crystal	symmetry	system	expt.	theory	remark	result
cubic TiNbF6	No. 225	-	-	WC	-	largest spin moment on one atom 0.924 μB
defect chalcopyrite MnGa2S4	-	biaxial ε∥ = +3%, (001) plane	-	r2SCAN+rVV10	-	largest spin moment on one atom 4.375 μB; energy relative to the unstrained cell 5.617 meV/atom; mean in-plane stress, positive in tension 1.352 GPa
NiWO4	P2/c	-	ordered moment 2.25 μB (for Ni, by neutron diffraction, on a single crystal)	PBEsol+U	not the ground state	largest spin moment on one atom 1.773 μB
rhombohedral Cu2MoBr6	No. 148	biaxial ε∥ = +1.2%, (0001) plane	-	HSE06+D3(BJ)	-	largest spin moment on one atom 1.674 μB; energy relative to the unstrained cell 1.602 meV/atom; mean in-plane stress, positive in tension 0.843 GPa